[DFT-PBEsol] α-P2W, -2% biaxial strain in the (100) plane: mean atomic volume = 14.1 Å3/atom [lab value: unstrained P2W (C2/m): volume 14.60 Å³/atom (diffraction)]
[r²SCAN+D3(BJ)] ordered WS1.2Se0.8 in #8, -0.8% biaxial strain in the (001) plane: calculated energy band gap = 1.11 eV
[PET-OMAD-S (machine-learned potential)] rutile GeO2: mean atomic volume = 9.4 Å3/atom [lab value: volume 9.22 Å³/atom (diffraction)]
[DFT-PBEsol] KO6ScZr2 in #121: mean atomic volume = 12.7 Å3/atom
[SCAN] CaCeO6Ru2 in #155, at 2 GPa: DOS within ~0.2 eV of EF = 0.458 states/eV per atom, spin polarization near the Fermi level = -99.88 %, largest local magnetic moment (spin contribution) = 0.894 Bohr magnetons
[PET-OMAD-S (machine-learned potential)] stannite Cu2CdGeSe4 in I-42m, -3.6% biaxial strain in the (001) plane, other dimensions held: E_strain = 28.25 meV atom⁻¹, direction-averaged in-plane stress σip (positive for tension) = -6.071 GPa
[rev-vdW-DF2] AsAuClTl in #156, at 1 GPa: length of lattice vector a = 4.269 Å, c lattice constant = 7.554 Å, theoretical density = 7.127 g cm⁻³, average distance from each atom to its closest neighbor = 2.668 Å, shortest bond length from Cl to its first coordination sphere = 2.870 Å, maximum distance from Cl to its first-shell neighbors = 2.870 Å
[PW91] wurtzite ClCu in #186: lowest zone-center optical phonon frequency (negative if imaginary) = 46.13 cm⁻¹
[rev-vdW-DF2] MgSe2Sn in #99: mean atomic volume = 27.3 Å3/atom
[DFT-PBEsol] B1 HRb, -3% biaxial strain in the (001) plane: electron band mass = 0.45 m0
[AM05+U] Ba2FeNbO6 in P4/mmm, +1.2% uniaxial strain along [001] (remark: not the ground state): total magnetic moment per atom = 0.50 Bohr magnetons per atom
[LDA (VWN)] ZrSeTe in R3m, on the lattice of MoSeTe: DOS within ~0.2 eV of EF = 0.854 states/eV per atom, mean magnitude of the group velocity on the Fermi surface = 3.210 10⁵ m/s
[DFT-PBEsol] La3O8Re in #63: maximum distance from Re to its first-shell neighbors = 1.952 Å
[DFT (r2SCAN)] CoCu2 in I4/mmm, +2% biaxial strain in the (110) plane: DOS within ~0.2 eV of EF = 0.626 states/eV per atom, mean magnitude of the group velocity on the Fermi surface = 4.534 10⁵ m/s, spin polarization near the Fermi level = -56.45 %, largest local magnetic moment (spin contribution) = 1.868 Bohr magnetons
[DFT-PBEsol] Co6NiPt in #123: mean atomic volume = 11.0 Å3/atom
[HSE06@PBE] Cd2MgSeTe2 in #156, -0.8% uniaxial strain along [1-100]: calculated energy band gap = 1.59 eV
[WC] MoReSe4, sheet, +3% biaxial strain in its plane: workfunction = 4.30 eV
[DFT-PBEsol] In2Te5 in #87: theoretical density = 6.201 g cm⁻³, average distance from each atom to its closest neighbor = 2.856 Å, length of lattice vector a = 7.984 Å, c lattice constant = 7.290 Å, ⟨dNN⟩ (In site, 4-fold coordination) = 2.829 Å
[WC] LiRu2Tl in #139: DOS within ~0.2 eV of EF = 1.333 states/eV per atom, mean magnitude of the group velocity on the Fermi surface = 3.680 10⁵ m/s, spin polarization near the Fermi level = -1.84 %, largest local magnetic moment (spin contribution) = 0.579 Bohr magnetons
[SCAN] ordered NiAs0.5Sb0.5 in #187: heat of formation = -0.29 eV/atom
[PET-OMAD-S (machine-learned potential)] Mo2NbW in #6: bulk elastic modulus = 241 GPa
[SCAN] gamma-TiAl in P4/mmm: DOS within ~0.2 eV of EF = 0.759 states/eV per atom, mean magnitude of the group velocity on the Fermi surface = 4.198 10⁵ m/s, relative energy E_rel vs. the CuPt-type polymorph = -226.7 meV atom⁻¹
[rVV10] Bi2GeSe2Te2, two-dimensional (2D) nanosheet (remark: doubtful): electron affinity χ = 5.76 eV
[DFT-PBE] O2Pd in #141: mean atomic volume = 12.9 Å3/atom